r2SCAN gives hexagonal InZrS2 (space group P6_3/mmc, hexagonal) a mass density of 4.52 g/cm³, a cohesive energy per atom of 4.82 eV/atom and a density of states at the Fermi level of 0.439 per eV per atom.
Boltzmann equation in r²SCAN gives triclinic ordered Mg0.5Cd0.5CO3 (space group P-1, triclinic) (temperature: 300) a Tr(κL)/3 (r2SCAN, T = 300 K) of 3.08 W/m·K, a lattice thermal conductivity along the least conductive direction at 300 K (BTE, r2SCAN) of 2.41 W/m·K, a κL,max/κL,min at 300 K (r2SCAN, BTE) of 1.53, an average frequency-normalised phonon broadening at 300 K at the r2SCAN level of 1.9 % and a fractional contribution of intermode tunnelling to κph at T = 300 K from the phonon Boltzmann equation in r2SCAN of 16 %.
r²SCAN, harmonic gives LiCa3AsO6 (space group R-3c) (element: Ca) a lowest Γ-point optical phonon frequency (r2SCAN, negative if imaginary) of 165 cm⁻¹, a highest zone-centre mode frequency from r²SCAN, neglecting LO–TO splitting of 703 cm⁻¹, a DFT (r2SCAN) frequency of the lowest-lying period-doubling lattice mode (imaginary taken as negative) of 105 cm⁻¹, a r²SCAN minimum phonon frequency (negative if imaginary, otherwise set to 0) of 0 cm⁻¹, a phonon cutoff frequency from r2SCAN of 711 cm⁻¹ and a mean phonon wavenumber at the r²SCAN level of 355 cm⁻¹.
LDA predicts that PbCl2-type CaF2 (compare: structure) has a volume V calculated within the local density approximation (LDA) of 11.48 Å³ per atom and a LDA formation energy of -4.188 eV/atom. As measured, CaF2 (Fm-3m) has a volume of 13.50 Å³/atom (100 K, diffraction) and a formation enthalpy of -290.3 kcal/mol.
r²SCAN+rVV10 gives monoclinic Hg3SO4 (space group C2, monoclinic) a ΔHf of -0.9 eV/atom.
r²SCAN+rVV10 with independent particles and HSE06's gap, at 589 nm gives trigonal Na4ZnPCl3 (space group P-3m1, trigonal) a Δn at 589 nm (for hν < direct Eg) of 0.362 and a refractive index at 589 nm (for photon energies below the direct gap) of 2.15.
r2SCAN predicts that cubic LiTiIrPt (space group F-43m, cubic) has a mass density of 13.37 g/cm³, a cohesive energy per atom of 5.60 eV/atom and a density of states at the Fermi level of 0.114 per eV per atom.
r2SCAN gives hexagonal Hf6FeIn2 (space group P-62m, hexagonal) a calculated E_gap of 0.0 eV.
r2SCAN gives cubic Ca3Ni4Ga4 (space group I-43m, cubic) a volume of 18 Å³ per atom.
r2SCAN gives orthorhombic HfO(ClO2)2 (space group C222_1, orthorhombic) a mass density of 3.86 g/cm³, a ΔE vs. competing phases of 340 meV atom⁻¹ and a cohesive energy per atom of 4.02 eV/atom.
a learned potential, Reuss's bound at 300 K, on a structure that the potential relaxed and DFT didn't predicts that Y2Nb3Ge4 (space group P21/c) has a MLFF Reuss bound on the bulk modulus at T = 300 K of 135.8 GPa.
r2SCAN gives orthorhombic Sr4NiAg (space group Pmc2_1, orthorhombic) a ratio of the second-largest to the largest principal plasma energy of 0.93, a ⟨ε2^inter⟩ (λ = 800–2500 nm) of 29.2, a spectrally averaged (700–1350 nm) volume-normalised absorption of a small nanosphere in water of 8.1 μm² per μm³ and a spectrally averaged (400–700 nm) volume-normalised absorption of a small nanosphere in water of 45.8 μm² per μm³.
r2SCAN predicts that trigonal ThAg2P2 (space group P-3m1, trigonal) has a mass density of 8.03 g/cm³, a ΔE vs. competing phases of 2 meV atom⁻¹ and a cohesive energy per atom of 4.46 eV/atom.
r²SCAN+rVV10 predicts that tetragonal CsAuBrCl2 (space group I4/mcm, tetragonal) has a volume of 30 Å³ per atom.
rev-vdW-DF2 predicts that orthorhombic TlBr (space group Cmcm, orthorhombic) has a total magnetic moment per atom of 0.0 μB/atom.
r²SCAN+rVV10 predicts that LiBePO4 (space group Pnn2) has a mass density of 2.37 g/cm³ and a cohesive energy per atom of 5.61 eV/atom.
HSE06 gives trigonal Na2Si(O2)3 (space group P321, trigonal) a ΔHf of -1.2 eV/atom.
r²SCAN+rVV10 gives tetragonal AgReO2F4 (space group P-42_1m, tetragonal) a total magnetic moment per atom of 0.0 μB/atom.
r2SCAN predicts that rhombohedral KLuO2 (space group R-3m, rhombohedral) has a volume of 15 Å³ per atom.
r²SCAN+rVV10 predicts that trigonal SnAsBr (space group P3m1, trigonal) has a mass density of 5.32 g/cm³ and a cohesive energy per atom of 2.90 eV/atom.
r2SCAN predicts that hexagonal Li3Tl7 (space group P6_3mc, hexagonal) has a mass density of 9.62 g/cm³, a ΔE vs. competing phases of 44 meV atom⁻¹, a cohesive energy per atom of 2.04 eV/atom and a density of states at the Fermi level of 0.37 per eV per atom.
r2SCAN predicts that orthorhombic Li4NiNCl2 (space group Immm, orthorhombic) has a ΔHf of -1.2 eV/atom.
r2SCAN predicts that rhombohedral CaPbS2 (space group R-3m, rhombohedral) has a ΔHf of -1.5 eV/atom.
r2SCAN gives cubic perovskite CsHgF3 a volume of 19 Å³ per atom. In the lab, it shows a volume of 19.09 Å³/atom (diffraction).
r2SCAN gives rhombohedral TlLaSe2 (space group R-3m, rhombohedral) a volume of 32 Å³ per atom.
an independent-particle absorption spectrum (r²SCAN, shifted to G0W0's gap) predicts that cubic Ba2ZrSnO6 (space group Fm-3m, cubic) (remark: by direct transitions alone, 0.45 eV above the indirect gap) has an absorption onset (α = 1 μm⁻¹) of 6.84 eV.
r2SCAN gives tetragonal ThMgGe (space group I4/mmm, tetragonal) a total magnetic moment per atom of 0.0 μB/atom.
r2SCAN predicts that orthorhombic Cu8P (space group Cmcm, orthorhombic) has a ΔHf of 0.0 eV/atom.
r2SCAN gives Y3NiPt (space group R3) a volume of 23 Å³ per atom.
r2SCAN predicts that Hf2Pt (space group I4/mmm) has a ΔHf of -0.8 eV/atom.
r2SCAN gives cubic ScHf3C4 (space group Pm-3m, cubic) a mass density of 10.44 g/cm³, a ΔE vs. competing phases of 49 meV atom⁻¹, a cohesive energy per atom of 7.61 eV/atom and a density of states at the Fermi level of 0.27 per eV per atom.
r²SCAN+rVV10 gives GeS (space group Cmcm) a mass density of 4.33 g/cm³, a ΔE vs. competing phases of 88 meV atom⁻¹ and a cohesive energy per atom of 3.78 eV/atom. Measurements on GeS (Pnma) find a cohesive energy of 715 kJ/mol (heats of formation). Measurements on GeS (amorphous) find a density of 3.31 g/cm³ (red-brown form, specific gravity).